Calculated properties

In experiments on MgB2 (P6/mmm), the volume is 9.68 Å³/atom (diffraction).
Q: What does HSEsol give for hexagonal MgB₂?
A: The volume is 9.4 Å³ per atom.

Experimentally, Cr2Sr3O8 (R-3m) has a volume of 13.89 Å³/atom (diffraction).
Q: What does HSEsol give for Cr₂Sr₃O₈ (R-3m, #166)?
A: The volume is 13.4 Å³ per atom.

Task: estimate the PBE0 result for V₂ZnBa₂O₈ (P2₁/c, #14) (structure relaxed at the r²SCAN level).
Answer: theoretical least direct gap 5.93 eV

Measurements on SnZnCu2Se4 (kesterite) find a band gap of 1.0 eV (direct).
Q: What does hybrid DFT (HSE06) give for stannite SnZnCu₂Se₄?
A: The theoretical band gap is 0.69 eV.

Task: estimate the revTPSS result for CsCl-type AlFe (remark: in its own antiferromagnetic order).
Answer: net magnetic moment 0.00 μB per atom

Q: What does r2SCAN+rVV10 give for perovskite OsNaO₃?
A: The isotropic shear modulus is 99.7 GPa, the isotropic Young's modulus is 251 GPa, the isotropic Poisson's ratio is 0.256, the elastic constant C11 is 307 GPa, the elastic constant C12 is 76.5 GPa and the elastic constant C13 is 156 GPa.

Task: estimate the r2SCAN0 result for Mo₂BC (Cmcm, #63).
Answer: bulk modulus 367 GPa

Experimentally, CaF2 (Fm-3m) has a zone-centre TO phonon of 272 cm⁻¹ (fluorite, 100 K).
Q: What does hybrid DFT (HSE06) give for fluorite CaF₂?
A: The TO phonon at Γ is 245 cm⁻¹.

When SnTe (Fm-3m) is measured, the zone-centre TO phonon is 3.2 meV (rock salt, 4 K).
Task: estimate the PBE0 result for rock-salt SnTe (Fm-3m) (remark: negative for an imaginary frequency, so the structure is unstable in this method; without LO-TO splitting).
Answer: highest zone-center phonon frequency -65 cm⁻¹

When W2BiErO9 (Pnma) is measured, the volume is 13.79 Å³/atom (293 K, diffraction).
Task: estimate the AM05 result for W₂BiErO₉ (Pnma, #62).
Answer: volume 13.6 Å³ per atom

Q: What does B3LYP give for MnSiO3 (P21/c)?
A: The isotropic shear modulus is 41.9 GPa, the isotropic Young's modulus is 106 GPa, the isotropic Poisson's ratio is 0.265, the elastic constant C11 is 93.5 GPa, the elastic constant C12 is 42.1 GPa and the elastic constant C13 is 57.3 GPa.

Measurements on Ni3S2 (R32) find a = 5.731, c = 7.119 Å (diffraction).
Q: What does vdW-DF2 give for rhombohedral Ni₃S₂?
A: The lattice constant a is 5.936 Å and the lattice constant c is 7.366 Å.

In the lab, LiBr (Fm-3m) shows a zone-centre TO phonon of 170.9 cm⁻¹ (300 K).
Q: What does BEEF-vdW give for rocksalt LiBr (Fm-3m, #225)?
A: The TO phonon at Γ is 141 cm⁻¹.

Measurements on SnCuRh2 (Fm-3m) find a = 6.146 Å (Heusler).
Task: estimate the PBE+D3 result for Heusler SnCuRh₂.
Answer: lattice constant a 6.142 Å

Experiment gives YbTe (Fm-3m) a bulk modulus of 46 GPa.
Q: What does HSE06+D3 give for YbTe (Fm-3m, #225)?
A: The bulk modulus is 44 GPa.

When TaInO4 (P2/c) is measured, the bulk modulus is 179 GPa (powder, X-ray diffraction under pressure).
Task: estimate the vdW-DF2 result for wolframite TaInO₄.
Answer: bulk modulus 155 GPa

Experiment gives B4C (R-3m) a = 5.6, c = 12.12 Å.
Q: What does RPBE give for rhombohedral B4C (R-3m)?
A: The lattice constant a is 5.676 Å and the lattice constant c is 12.182 Å.

In the lab, Ti5Si3 (P63/mcm) shows a volume of 15.57 Å³/atom (diffraction).
Task: estimate the PBE0 result for D88 Ti₅Si₃.
Answer: volume 15.1 Å³ per atom

Task: estimate the r2SCAN0 result for L21 TiRu₂Ge.
Answer: formation energy -1.10 eV per atom

Q: What does revTPSS give for monoclinic CuF2 (P21/c) (remark: in its own antiferromagnetic order)?
A: The net magnetic moment is 0.00 μB per atom.

In experiments on MoC (hexagonal), the Poisson's ratio is 0.204.
Task: estimate the DFT-PBEsol result for gamma'-MoC.
Answer: isotropic shear modulus 145 GPa, isotropic Young's modulus 384 GPa, isotropic Poisson's ratio 0.321, elastic constant C11 535 GPa, elastic constant C12 174 GPa and elastic constant C13 337 GPa

Experiment gives RbAuCl4 (C2/c) a formation enthalpy of -614 kJ/mol (isoperibol solution calorimetry).
Task: estimate the r2SCANh result for RbAuCl4 (C2/c).
Answer: formation energy -1.14 eV per atom

Experiment gives CuP2 (P21/c) a formation enthalpy of -121 kJ/mol (298 K).
Task: estimate the vdW-DF3-opt2 result for CuP2 (P21/c).
Answer: formation energy -0.14 eV per atom

Q: What does r2SCAN+rVV10 give for Al₃Ni₂Ce (P6/mmm, #191)?
A: The formation energy is -0.60 eV per atom.